First-principles data

rSCAN predicts that cesium auride (Pm-3m) (under 8 GPa) has a volume of 30 Å³/atom. In the lab, CsAu (Pm-3m) at ambient pressure shows a volume of 38.60 Å³/atom (293 K, diffraction).

r2SCAN gives KAgCl3 (R-3c) (started as R-3c) a calculated band gap of 0.0 eV.

PBEsol+U predicts that Li2MnCl4 (I-4) (120° magnetic spiral) has a largest spin moment on one atom of 4.572 μB and an energy relative to the parallel start of -0.731 meV per Mn atom.

PBEsol predicts that MnPt2Ga (Fm-3m) has a magnetic moment of 1.0 μB/atom.

r2SCAN gives Cs2AlGaC4O12 (P-1) (+2% axial strain in the [100] direction) a longest distance from Cs to its first shell of neighbours of 3.088 Å and a mean transverse strain of -0.589 %.

PBEsol+DMFT predicts that K2CuC2O6 (Fdd2) has a calculated band gap of 3.5 eV.

PBEsol gives AlInBi4Se8 (P2/m) (+2% axial strain in the [100] direction) (remark: doubtful: it relaxed to a cell whose proportions differ from the given one's by over 8%) a density of states within about 0.4 eV of the Fermi level of 0.387 states/eV per atom, an energy relative to the unstrained cell of 1.414 meV/atom and a uniaxial stress, positive in tension of 0.929 GPa.

LDA gives BaCa3O4 (Cmmm) (under 1.5 GPa) a volume of 15 Å³/atom.

optB88-vdW predicts that Ba2NiN2 (I4/mmm) (remark: doubtful: it includes the strain energy of another functional's geometry) has a formation energy of -0.7 eV/atom.

DD-r2SCANH gives C5H5N3O (P-1) a calculated band gap of 5.8 eV.

r2SCAN+D3(BJ) predicts that C6H15Cl3CuN2O (Pna21) has a volume of 9 Å³/atom. When C6H15Cl3CuN2O (Pna21) is measured, the volume is 9.76 Å³/atom (93 K, diffraction).

r2SCAN predicts that Sc8Fe3RuPd4 (I4/mmm) (+0.5% axial strain in the [001] direction) has a volume of 17 Å³/atom.

MS1 predicts that Na2Zn2SbAs (P-4m2) (remark: doubtful: so small a gap may close between the k-points) has a calculated band gap of 0.0 eV.

PBEsol gives Mg2SnS2Te (P3m1) a hole mass (harmonic mean over directions) of 0.466 m_e.

MVS predicts that Rh2CoSi (I4/mmm) has a magnetic moment of 0.7 μB/atom.

PBEsol predicts that CaAuLi3 (I4mm) has a bulk modulus of 22 GPa.

MACE-MPA-0 (machine-learned potential) gives Lu2ZnGe2 (Immm) a lowest optical phonon at the zone centre (negative if imaginary) of 75.60 cm⁻¹.

LDA predicts that Ti4InAs3 (P63/mmc) (ε_biax = +3% in the (11-20) plane) has a density of states within about 0.4 eV of the Fermi level of 0.699 states/eV per atom.

r2SCAN+rVV10 gives Zn5Mn2Sb (I4mm) (remark: not the ground state) a density of states within about 0.2 eV of the Fermi level of 0.452 states/eV per atom and a largest spin moment on one atom of 3.930 μB.

r2SCAN gives bismuth sulfide (P31c) (ε_biax = +0.8% in the (0001) plane) an electron effective mass of 0.26 m_e. In experiments on Bi2S3 (Pnma), the electron mass is 0.76 m_e (polycrystal, 3.4e+19 carriers per cm³, 295 K).

r2SCAN predicts that Sc2LiAgTe4 (Ima2) has a volume of 27 Å³/atom.

HSE06 predicts that Pr2S2Te (I4/mmm) has a magnetic moment of 0.8 μB/atom.

TM predicts that Mg3S2Se (P63mc) (under 2 GPa) has a volume of 23 Å³/atom.

PET-OMat-S (machine-learned potential) predicts that Ti10Si6C (P-31m) (remark: without LO-TO splitting) has a highest zone-center phonon of 550 cm-1.